DFT results

With MEAM (force field), we obtain for Nb₈Fe (Fmmm, orthorhombic) (remark: without LO-TO splitting) a highest Γ-point phonon frequency of 184 cm⁻¹.
In the lab, unstrained ZnS (2H, P63mc) shows a band gap of 3.91 eV (2 K, gap at Gamma). Calculations on wurtzite ZnS (sheared by +1.2% between the [1-100] and [11-20] axes) with DD-r²SCANH yield a calculated band gap E_g of 3.78 eV.
Calculations on rutile MnF₂ with PBEsol yield a total magnetic moment per atom of 0.00 μ_B/atom.
Calculations on TaFe₄Cd (F-43m, cubic) with MACE-MPA-0 (machine-learned potential) yield a lowest zone-center optical phonon frequency (negative if imaginary) of 127.7 cm⁻¹.
With HSE06, we obtain for CaPbSeO₆ (P312, trigonal) a calculated band gap E_g of 3.29 eV.
Calculations on Zr2Pt2Se5Te3 (Pm) (+1.6% uniaxial strain along [100]) with LDA yield a DOS near E_F (about ±0.4 eV) of 0.292 states/eV per atom.
Calculations on C₄H₉Cl₂F₃O₃PSeSb (P2₁/c, monoclinic) with r²SCAN+D3(BJ) (remark: doubtful: two programs disagree under rVV10) yield a calculated band gap E_g of 3.78 eV.
With r2SCAN, we obtain for La₄GeAsSe₂ (Imma, orthorhombic) (Imma ordering, 62% unlike pairs) a volume of 29.5 Å3/atom.
Calculations on PbCd₃SeTe₃ (Pmm2, orthorhombic) (+0.5% (001) biaxial strain) with HSE06 yield a m_e* of 0.27 mₑ.
Calculations on MgZn₃Cd₆S₂Te₈ (P1, triclinic) with r2SCAN yield a direction-averaged hole mass m_h (harmonic mean) of 0.455 mₑ.
Experiment gives CuNi2Sn (Fm-3m) a volume of 13.05 Å³/atom (diffraction). With PET-OMat-S (machine-learned potential), we obtain for CuNi₂Sn (P4/mmm, tetragonal) a volume of 13.3 Å3/atom.
Calculations on HfPd₂Te₃Se₃ (P3m1, trigonal) with LAK yield a DOS near E_F (about ±0.2 eV) of 0.298 states/eV per atom.
Calculations on RhBiS (P2₁3, cubic) (at 3 gigapascals) with TASK yield a calculated band gap E_g of 0.67 eV.
As measured, GaP0.5As0.5 (alloy, F-43m) has a smallest direct gap of 2.04 eV (polycrystal, 1e+17 carriers per cm³, 300 K, electroreflectance). Calculations on CuPt-ordered GaP₀.₅As₀.₅ (R3m, rhombohedral) with HSE06@PBE yield a calculated lowest direct bandgap of 1.782 eV.
In experiments on PbTe (Fm-3m), the shear modulus is 23.1 GPa. In experiments on PbTe (NaCl type, Fm-3m), the transverse speed of sound is 1.6 km/s. In experiments on PbTe (cubic, Fm-3m), the Poisson's ratio is 0.27 (polycrystal, 293 K, isotropic average from single-crystal data). In experiments on PbTe (rock salt, Fm-3m), the Young's modulus is 54.1 GPa (ultrasonic sound velocity). In experiments on PbTe (rock-salt, Fm-3m), the longitudinal speed of sound is 2910 m/s, or 2.91 km/s (ultrasonic). With PET-MAD-S 1.6 (machine-learned potential), we obtain for PbTe (Cmcm, orthorhombic) a modulus of rigidity (Hill average) of 19.89 GPa, a Hill-averaged Young's modulus of 50.96 GPa, a relative energy E_rel vs. the NiAs-type polymorph of 0.000 meV/atom, a VRH Poisson's ratio of 0.281, a longitudinal sound speed in the polycrystalline material of 2.887 km s⁻¹ and a transverse acoustic velocity v_T in polycrystalline form of 1.593 km s⁻¹.
Calculations on ordered Au₂Se₀.₅S₀.₅ (R-3m, rhombohedral) with HSE06 (remark: doubtful: it includes the strain energy of another functional's geometry) yield a formation energy of 0.34 eV per atom.
Calculations on BiSc₃O₆ (R-3, rhombohedral) with MACE-MPA-0 (machine-learned potential) yield a modulus of rigidity (Hill average) of 61.12 GPa, a Hill-averaged Young's modulus of 157.9 GPa, an elastic tensor component C11 of 261.8 GPa, an elastic tensor component C12 of 115.3 GPa, an elastic tensor component C13 of 62.46 GPa and an elastic tensor component C33 of 174.9 GPa.
With HSE06, we obtain for SrMgSi (Pnma, orthorhombic) (+2% strain applied along the [100] axis) a volume of 25.6 Å3/atom.
Calculations on Li₂ZrBr₆ (P-31m, trigonal) with MACE-MPA-0+D3(BJ) (machine-learned potential) yield an incompressibility of 19 GPa.
With r2SCAN, we obtain for Ag₂InBi₃ (Amm2, orthorhombic) a volume of 26.6 Å3/atom.
Calculations on Pb₂CdSSe₂ (I4mm, tetragonal) (+1.6% (001) biaxial strain) with r2SCAN yield a volume of 27.3 Å3/atom.
Calculations on C₆Cl₆ (P2₁/c, monoclinic) (-0.5% (100) biaxial strain) with HSE06+D3 yield an a-axis length of 8.238 angstrom, a lattice parameter b of 3.922 angstrom, a lattice parameter c of 16.63 angstrom, a volumetric mass density of 1.974 g/cm3, a nearest-neighbor distance averaged over all atoms of 1.547 angstrom and a shortest C–neighbor distance in the first coordination shell of 1.397 angstrom.
With HSE06, we obtain for FePd4Pt4 (C2/m) (on the lattice of FePd4Ni4) a total magnetic moment per atom of 0.63 μ_B/atom.
Calculations on MgTi3Cu4 (R-3m) with r2SCAN yield a total magnetic moment per atom of 0.31 μ_B/atom.
Calculations on pyrite-type PbO₂ (+0.5% (001) biaxial strain) with MACE-MPA-0 (machine-learned potential) yield an E_strained − E_unstrained of 0.450 meV/atom and an average in-plane normal stress (+ tensile, − compressive) of 1.055 GPa.
With HSE06, we obtain for CdSn4Se5 (I4/m) a calculated band gap E_g of 0.23 eV.
As measured, unstrained Cr3C2 (Pnma) has a volume of 8.98 Å³/atom (diffraction). Calculations on Cr₃C₂ (Cmcm, orthorhombic) (+1% (001) biaxial strain) with PBEsol yield a volume of 8.8 Å3/atom.
In experiments on unstrained NiFe (P4/mmm), the volume is 11.49 Å³/atom (diffraction). With MEAM (force field), we obtain for L10 NiFe (+0.75% strain applied along the [110] axis) a volume of 11.5 Å3/atom.
With mBJ, we obtain for tetragonal Sr₂NiWO₆ (+2% strain applied along the [001] axis) (remark: doubtful) a direction-averaged hole mass m_h (harmonic mean) of 0.818 mₑ.
With PET-OMat-S (machine-learned potential), we obtain for Ca₂Rh (I4/mmm, tetragonal) a lowest zone-center optical phonon frequency (negative if imaginary) of 96.22 cm⁻¹.
With r2SCAN, we obtain for ZrTi₂PdSi₄ (Pm, monoclinic) (+2.4% (010) biaxial strain) a DOS near E_F (about ±0.2 eV) of 0.431 states/eV per atom, an E_strained − E_unstrained of 10.81 meV/atom and an average in-plane normal stress (+ tensile, − compressive) of 4.629 GPa.
In experiments on unstrained Lu (P63/mmc), the volume is 29.69 Å³/atom (diffraction). Calculations on hcp Lu (-1.5% strain applied along the [11-20] axis) with SevenNet-l3i5 (machine-learned potential) yield a volume of 29.4 Å3/atom.